First-principles data

PBE run on rock-salt LaTe finished: ρ = 6.493 g/cc, mean nearest-neighbour distance = 3.242 Å, unit-cell parameter a = 6.484 Å, avg. NN distance at the Te site (6 neighbors) = 3.242 Å [experimental value: density 6.68 g/cm³ (cubic, theoretical density), a = 6.41 Å (rock-salt)]
MACE-MPA-0 (machine-learned potential) run on MgTiO3 in #140 finished: average volume per atom = 10.7 Å3/atom [experimental value: MgTiO3 (R-3): volume 10.25 Å³/atom (diffraction)]
HSE06 run on CaSnCl4 in P4/nmm, on the lattice of CaGeCl4 finished: calculated bandgap energy = 3.47 eV
PBEsol run on Ni3Zn3GaSb in Amm2, -2.4% biaxial strain in the (001) plane finished: maximum distance from Ga to its first-shell neighbors = 3.036 Å, strain perpendicular to the (001) plane = 4.058 %
PBEsol run on Cs2Sn2Br3I3 in Cmmm, -1.5% uniaxial strain along [100] finished: maximum distance from Cs to its first-shell neighbors = 4.896 Å, average strain perpendicular to the loading direction = 0.180 %
PBE+U run on Cs2RbFeF5 in P4/mbm finished: unit-cell parameter a = 7.899 Å, lattice constant c = 6.876 Å
SevenNet-0 (machine-learned potential) run on SnIn2 in Fm-3m finished: E_f = -0.01 eV per atom
SevenNet-l3i5 (machine-learned potential) run on IrCoSi4 in R-3m finished: average volume per atom = 14.1 Å3/atom